Calculated properties

Mg6ZnO7 (magnesium zinc oxide) (R-3m), +1.2% biaxial strain in the (0001) plane
functional: rigid-ion Morse (force field)
cell volume per atom: 10 Å3/atom

BaAl2ZrO6 (P4/mmm)
functional: PBEsol
cell volume per atom: 10 Å3/atom

Co3NiAl4 intermetallic (R3), -0.5% uniaxial strain along [11-20]
functional: MEAM (force field)
cell volume per atom: 12 Å3/atom

AlB3N2Sb2 (Cm)
functional: r²SCAN
cell volume per atom: 13 Å3/atom

ScAlSb2 (scandium aluminum antimonide) (R3m)
functional: PET-OMat-S (machine-learned potential)
cell volume per atom: 33 Å3/atom

PbMg2SeTe2 (Imm2), +2% uniaxial strain along [010]
functional: BLYP+D3
cell volume per atom: 35 Å3/atom

Sc4In3YN8 (Pm), -1.6% biaxial strain in the (001) plane
functional: PBEsol
cell volume per atom: 12 Å3/atom

B2 NiAl (Pm-3m), at 2 GPa
functional: LDA
cell volume per atom: 11 Å3/atom
expt.: NiAl (Pm-3m) at ambient pressure: volume = 11.96 Å³/atom (diffraction)

HfZrCN (R3m)
functional: PBEsol
cell volume per atom: 12 Å3/atom

InGaO3 (R32), -2% biaxial strain in the (0001) plane
functional: PBEsol
cell volume per atom: 11 Å3/atom
expt.: unstrained InGaO3 (P63/mmc): volume = 11.42 Å³/atom (diffraction)

L12 HfRh3, -3.6% biaxial strain in the (001) plane
functional: SevenNet-l3i5 (machine-learned potential)
cell volume per atom: 15 Å3/atom
expt.: unstrained HfRh3 (Pm-3m): volume = 14.96 Å³/atom (diffraction)

Sc2Ti2O7 (scandium titanium oxide) (Fd-3m)
functional: MACE-MPA-0 (machine-learned potential)
cell volume per atom: 11 Å3/atom

Sn3GeO8 (Cm)
functional: SevenNet-0 (machine-learned potential)
cell volume per atom: 13 Å3/atom

Li4ZnGeO4 (C2/m)
functional: MACE-MPA-0 (machine-learned potential)
cell volume per atom: 11 Å3/atom

Co2CuPtAl4 intermetallic (P1), +0.8% uniaxial strain along [001]
functional: r²SCAN
cell volume per atom: 13 Å3/atom

Ti2CN (P4/mmm)
functional: GFN1-xTB (tight binding)
cell volume per atom: 10 Å3/atom